First-principles data

TaLuO₄ [Cmmm] / r2SCAN / calculated energy band gap 3.18 eV
Ta₂O₅ [Cmmm], (110) slab, 11.0 Å thick layer / PBE0@PBE / calculated energy band gap 4.98 eV; vs experiment: bulk Ta2O5 (phase not stated): band gap = 4.2 eV (300 K)
TaMoS4, sheet / SCAN / calculated energy band gap 0.00 eV
Mn₂P₂As₃Cl₃ [P31m] / PBE / calculated energy band gap 0.00 eV
ordered GaP₀.₄As₀.₆ [Imm2], (100) slab, 7.9 Å thick layer / r2SCAN+D3(BJ) / calculated energy band gap 1.36 eV; vs experiment: bulk GaP0.4As0.6 (alloy, F-43m): band gap = 1.91 eV (300 K)
La₂BaCl₈ [C2/m], (100) slab, 12.6 Å thick layer / PBE+D3(BJ) / calculated energy band gap 3.90 eV
ordered Ga₀.₅Al₀.₅N [P3m1], (112̄0) slab, 9.5 Å thick layer / HSE06@PBE / calculated energy band gap 3.49 eV
orthorhombic GeSe / RPBE / calculated energy band gap 0.67 eV; vs experiment: band gap = 1.0 eV (single crystal, optical absorption)